{"formula": "GaSe", "case": "sheet, on the lattice of GaTe", "xc": "PBE", "conduction band minimum below the vacuum level [eV]": 5.27}
{"formula": "zinc indium selenide (ZnIn2Se4)", "sg": "I-4, no. 82", "case": "+2% equibiaxial strain in (001), other strain components zero", "xc": "PET-OMAD-S (machine-learned potential)", "remark": "without LO-TO splitting", "highest-frequency Γ mode without LO–TO splitting [1/cm]": 203}
{"formula": "Gd5Cu2Hg", "sg": "I4/mcm, no. 140", "xc": "PBE+U", "atomic volume [Å³ per atom]": 26.3}
{"formula": "CaAl2TiO6", "sg": "R32, no. 155", "xc": "r²SCAN", "atomic volume [Å³ per atom]": 9.6}
{"formula": "silicon dioxide (SiO2)", "sg": "Pna21, no. 33", "case": "uniaxial strain ∥ [001]: +0.8%", "xc": "BKS (force field)", "remark": "doubtful: it relaxed to a cell whose proportions differ from the given one's by over 8%", "lowest optical-branch frequency at the BZ center (negative for an imaginary mode) [1/cm]": -46.70}
{"formula": "Ru3Co3Ni", "sg": "R3m, no. 160", "case": "uniaxial strain ∥ [0001]: +3%", "xc": "PBEsol", "remark": "doubtful", "E_strain [meV atom⁻¹]": 13.17}
{"formula": "TiSiO4", "sg": "C2", "case": "+3% uniaxial strain along [001]", "xc": "r²SCAN", "atomic volume [Å³ per atom]": 18.6}
{"formula": "spinel tricobalt tetraselenide", "sg": "Fd-3m, no. 227", "xc": "PBE", "formation energy per atom [eV per atom]": -0.29, "experiment": "Co0.75Se (alloy, γ): formation enthalpy = -54.5 kJ/mol, or -0.323 eV/atom (298.15 K, recalculated from 700 K with estimated heat capacity, electrochemical cell EMF)"}
{"formula": "Sn7ZnO8", "sg": "Cm, no. 8", "case": "uniaxial strain ∥ [100]: -2%", "xc": "LDA", "remark": "doubtful", "hole conductivity effective mass (directional harmonic mean) [m₀]": 2.344}
{"formula": "ordered Hf0.5Ti0.5O2", "sg": "P-4m2, no. 115", "xc": "PBE", "formation energy per atom [eV per atom]": -3.15, "experiment": "HfTiO4 (orthorhombic alpha-PbO2 type, disordered, Pbcn): formation enthalpy = -2034 kJ/mol (powder, 298 K, oxide-melt solution calorimetry with tabulated oxide enthalpies)"}
{"formula": "MgGeN2", "sg": "R-3m", "case": "+2% biaxial strain in the (0001) plane, other dimensions held", "xc": "MACE-MPA-0+D3(BJ) (machine-learned potential)", "E_strain [meV atom⁻¹]": 12.48, "half-trace of the in-plane stress tensor (compression negative) [GPa]": 9.901}
{"formula": "Li3Pb", "sg": "Fm-3m, no. 225", "xc": "PBE", "atomic volume [Å³ per atom]": 19.0, "experiment": "volume = 18.69 Å³/atom (diffraction)"}
{"formula": "ordered HgS0.5Se0.5", "sg": "R-3m, no. 166", "xc": "PBEsol", "formation energy per atom [eV per atom]": -0.07}
{"formula": "Sc2MnS4Cl2", "sg": "I4/mmm, no. 139", "case": "strained +1.5% in shear between [110] and [001]", "xc": "PW91", "remark": "doubtful: the average over energy may be far from the value at the Fermi level itself, and can even change the other way", "spin polarization near the Fermi level [%]": 89.89}
{"formula": "manganese bismuth (MnBi)", "sg": "P63/mmc, no. 194", "xc": "rVV10", "atomic volume [Å³ per atom]": 23.7, "experiment": "volume = 24.50 Å³/atom (diffraction)"}
{"formula": "Ru2CoPtSi8", "sg": "R3m, no. 160", "xc": "PBEsol", "atomic volume [Å³ per atom]": 14.4}
{"formula": "W3ReSe8", "sg": "P-6m2", "xc": "PBE+D3(BJ)", "mean density of states in a window of roughly ±0.4 eV centred on E_F [states/eV per atom]": 0.246, "spin polarization near the Fermi level [%]": 14.66, "maximum spin magnetic moment on a single atom [μB]": 0.281}
{"formula": "MgGeO3", "sg": "R32", "case": "+1.6% biaxial strain in the (11-20) plane", "xc": "PBE", "E_strain [meV atom⁻¹]": 4.811, "half-trace of the in-plane stress tensor (compression negative) [GPa]": 4.998}
{"formula": "Cd2SeTe", "sg": "Cm", "xc": "r²SCAN", "mean density of states in a window of roughly ±0.4 eV centred on E_F [states/eV per atom]": 0.181}
{"formula": "ordered CdSe0.75S0.25", "sg": "P-43m, no. 215", "case": "biaxially strained by +1% in the (001) plane", "xc": "HSE06@PBE", "calculated band gap [eV]": 1.33}
{"formula": "Si3Ge2Sn", "sg": "P3m1", "xc": "PET-OMAD-S (machine-learned potential)", "atomic volume [Å³ per atom]": 23.0}
{"formula": "ordered Ge0.5Si0.5O2", "sg": "F-43m, no. 216", "case": "in the SnSiO4 lattice", "xc": "r²SCAN", "calculated band gap [eV]": 2.48}
{"formula": "LiFe6Ge3Si", "sg": "R3m, no. 160", "case": "uniaxial strain ∥ [0001]: -3.6%", "xc": "PBE", "remark": "doubtful", "E_strain [meV atom⁻¹]": 10.88}
{"formula": "CaIn2", "sg": "P63/mmc, no. 194", "xc": "rev-vdW-DF2", "mean density of states in a window of roughly ±0.4 eV centred on E_F [states/eV per atom]": 0.185}